Computed values

In2PSb (space group P3m1)
functional: SevenNet-l3i5 (machine-learned potential)
bulk modulus: 43 GPa

2H-SiC (space group P63mc, hexagonal), from an initial WZ structure
functional: Tersoff (force field)
bulk modulus: 241 GPa
expt.: SiC (phase not stated): bulk modulus = 220 GPa (approximate)

CaPbTi2O6 (space group Pmm2, orthorhombic)
functional: MACE-MPA-0 (machine-learned potential)
bulk modulus: 78 GPa

ordered Si0.5Ge0.5 (space group P-3m1, trigonal)
functional: PBEsol
bulk modulus: 81 GPa

Ga2NP (space group Pmc21, orthorhombic)
functional: PET-MAD-S 1.6 (machine-learned potential)
bulk modulus: 119 GPa

Co3Cu (space group Pmmm, orthorhombic)
functional: MACE-MPA-0 (machine-learned potential)
bulk modulus: 181 GPa

ordered GaP0.8As0.2 (space group R3m, rhombohedral)
functional: MACE-MPA-0+D3(BJ) (machine-learned potential)
bulk modulus: 83 GPa

cubic Laves phase LuAl2
functional: r²SCAN
bulk modulus: 92 GPa

NaHgSc2Te4 (space group P4/mmm)
functional: PBE
bulk modulus: 49 GPa

Li3As (space group Fm-3m, cubic)
functional: PBE
bulk modulus: 39 GPa

Ru2PtNi (space group Cmmm, orthorhombic)
functional: PET-OMat-S (machine-learned potential)
bulk modulus: 253 GPa

RbCdF3 (space group Pm-3m), on the lattice of RbMnF3
functional: PBEsol
bulk modulus: 120 GPa
expt.: unstrained RbCdF3 (perovskite (cubic), Pm-3m): bulk modulus = 61.4 GPa (298 K, adiabatic, ultrasonic pulse)

RuSi (space group P213, cubic), at the lattice parameters of CoSi
functional: PBEsol
bulk modulus: 572 GPa

ordered Cd0.2Hg0.4Zn0.4S (space group Imm2, orthorhombic)
functional: Stillinger-Weber (force field)
bulk modulus: 73 GPa

Sn4GeC3 (space group P-43m, cubic)
functional: PET-OMAD-S (machine-learned potential)
bulk modulus: 99 GPa

Bi3As5O12 (space group P1, triclinic)
functional: SevenNet-0+D3(BJ) (machine-learned potential)
bulk modulus: 21 GPa

ordered Ge0.2Si0.8C (space group I-4, tetragonal)
functional: GFN1-xTB (tight binding)
bulk modulus: 196 GPa

ordered WSe1.5Te0.5 (space group Imm2, orthorhombic)
functional: PET-OMat-S+D3(BJ) (machine-learned potential)
bulk modulus: 53 GPa

Cd3PbS4 (space group Pm-3m, cubic)
functional: PBEsol
bulk modulus: 75 GPa

ordered Cd0.2Hg0.2Zn0.6Te (space group Cm, monoclinic)
functional: Stillinger-Weber (force field)
bulk modulus: 48 GPa

SbAlNP (space group P3m1)
functional: PET-OMat-S (machine-learned potential)
bulk modulus: 74 GPa

Hf2Ta3C5 (space group R-3m, rhombohedral)
functional: SevenNet-l3i5 (machine-learned potential)
bulk modulus: 292 GPa

GeTe (space group Fm-3m, cubic), at the lattice parameters of MnTe
functional: PBEsol
bulk modulus: 105 GPa
expt.: unstrained GeTe (R3m): bulk modulus = 35 GPa (synchrotron powder XRD in a diamond anvil cell)

ordered SnS0.5Se0.5 (space group R-3m, rhombohedral)
functional: MACE-MPA-0 (machine-learned potential)
bulk modulus: 51 GPa

Mg2PBr (space group R-3m, rhombohedral)
functional: MACE-MPA-0 (machine-learned potential)
bulk modulus: 49 GPa

Cd3AsSb (space group Cmme, orthorhombic)
functional: PET-MAD-S 1.6 (machine-learned potential)
bulk modulus: 45 GPa

MnFe2Pt4Ni5 (space group Pmm2, orthorhombic)
functional: PET-OMat-S (machine-learned potential)
bulk modulus: 177 GPa

Ti2IrNiSi4 (space group Pm, monoclinic)
functional: PET-OMat-S (machine-learned potential)
bulk modulus: 156 GPa

ordered InSe0.5S0.5 (space group P-3m1, trigonal)
functional: PBE+D3(BJ)
bulk modulus: 28 GPa

NbSi3C4 (space group P3m1, trigonal)
functional: GFN1-xTB (tight binding)
bulk modulus: 172 GPa

VZrTi2Si8 (space group Amm2, orthorhombic)
functional: PET-MAD-S 1.6 (machine-learned potential)
bulk modulus: 131 GPa

MgZnGa4O8 (space group F-43m)
functional: PBE
bulk modulus: 165 GPa